First-principles data

A freestanding sheet of NpSO5 (in-plane strain: +3.6%, biaxial) was studied in HSE06, where its net spin moment equals 0.14 μ_B/atom.

Ra2LaOsO6 (Fm-3m) was studied in r²SCAN+rVV10, where its net spin moment equals 0.30 μ_B/atom.

Within MN15-L, CaCuFeGe2 (I-4m2, no. 119) (-1.2% (001) biaxial strain) (remark: not the ground state) is found to have a net spin moment of 0.63 μ_B/atom.

Mg2Mn2S3Se (Cm, no. 8) (+3% [001] uniaxial strain) was studied in PBEsol, where its net spin moment equals 0.00 μ_B/atom.

Within PBEsol, Fe2Co3Pt (P-3m1, no. 164) (-1.2% [0001] uniaxial strain) is found to have a net spin moment of 1.75 μ_B/atom.

Within SCAN, MnCo2Ge (Fm-3m) is found to have a net spin moment of 1.26 μ_B/atom. Experiment gives it a saturation moment per atom of 1.23 μB (Heusler).

FeNi4In5 (P4/mmm, no. 123) was studied in PBEsol (remark: doubtful), where its net spin moment equals 0.21 μ_B/atom.

Within r2SCAN, Cr3Au5 (Cmmm) (-3% biaxial strain in the (001) plane) (remark: not the ground state) is found to have a net spin moment of 1.57 μ_B/atom.

Within N12, MnPtNi2N (P4/mmm, no. 123) (parallel spins) is found to have a net spin moment of 0.71 μ_B/atom.

SrB2MnO6 (R-3, no. 148) (uud spin arrangement) was studied in WC, where its net spin moment equals 0.10 μ_B/atom.

SeO4 (C2/c, no. 15) was studied in r²SCAN+D3(BJ) (remark: not the ground state), where its net spin moment equals 0.40 μ_B/atom.

Within BLYP+SOC, AlB2-type chromium diboride (P6/mmm, no. 191) (-1% (0001) biaxial strain) is found to have a net spin moment of 0.30 μ_B/atom.

ScTiFe2 (P4/mmm) was studied in LDA, where its net spin moment equals 0.09 μ_B/atom.

Within PBEsol, CaCoO2 (P4/mmm, no. 123) (at 4 GPa) is found to have a net spin moment of 0.43 μ_B/atom.

Within r2SCAN, UCuP2 (I4/mmm, no. 139) is found to have a net spin moment of 0.52 μ_B/atom. In the lab, it shows a saturation moment per atom of 0.245 μB (single crystal, magnetisation).

Within LDA, vanadium(III) bromide (C2/m, no. 12) (lattice parameters set to VCl3 values) is found to have a net spin moment of 0.50 μ_B/atom.